First-principles data

According to DFT (PBEsol), Ba$_2$EuSbO$_6$ [R$\bar{3}$] has a Hubbard-I f-to-conduction-band excitation energy of 8.1 eV.
At the r²SCAN+D4 level, Si2H5O(OH) [Cc] shows a computed E$_{gap}$ of 6.1 eV.
At the DFT (PBE) level, Y3Ir2Pt2Ga4 [Immm] shows a V/N of 19 Å³ per atom.
According to r²SCAN+rVV10, ordered EuI$_{1.5}$Br$_{0.5}$ [Pmc2$_1$] has a ΔH$_f$ of -2.0 eV/atom.
According to DFT (PBEsol), SmInSn$_2$ [P4/mmm] (remark: 4f levels left out) has a computed E$_{gap}$ of 0.0 eV.
At the r2SCAN meta-GGA level, PbSn(BO$_3$)$_2$ [R$\bar{3}$c] shows a computed E$_{gap}$ of 4.1 eV.
According to r2SCAN meta-GGA, AlB2-type ThNi$_2$ has a V/N of 18 Å³ per atom. As measured, it has a volume of 17.47 Å³/atom (diffraction).
According to r2SCAN meta-GGA, Cu$_2$Cd$_3$O$_4$Cl$_2$ [I4/mmm] has a V/N of 14 Å³ per atom.
At the r2SCAN meta-GGA level, FeW$_4$N$_6$ [P$\bar{3}$m1] shows a V/N of 11 Å³ per atom.
According to r²SCAN+rVV10, ordered Cs$_{0.5}$Rb$_{0.5}$Br [R$\bar{3}$m] has a density ρ of 3.61 g/cm^3, an energy relative to competing phases of 25 meV per atom and a cohesion energy of 3.14 eV/atom.
According to r2SCAN meta-GGA, Mn$_2$CoSb [Cmcm] has a net magnetic moment μ of 2.2 μB/atom. Experiment gives Mn2CoSb (F-43m) a saturation moment per atom of 0.98 μB (polycrystal, 5 K, SQUID).
At the r2SCAN meta-GGA level, Ti$_3$TaP$_4$ [R3m] shows a V/N of 16 Å³ per atom.
At the r²SCAN+rVV10 level, Na$_2$CdCl$_4$ [P$\bar{4}$] shows a V/N of 26 Å³ per atom.
According to r²SCAN+rVV10, 1T-Sc$_2$CCl$_2$ has a net magnetic moment μ of 0.0 μB/atom.
At the r2SCAN meta-GGA level, PtScN [P4/nmm] shows a ΔH$_f$ of -1.3 eV/atom.
According to r2SCAN meta-GGA, PbOs$_2$O$_6$ [Amm2] has a net magnetic moment μ of 0.0 μB/atom.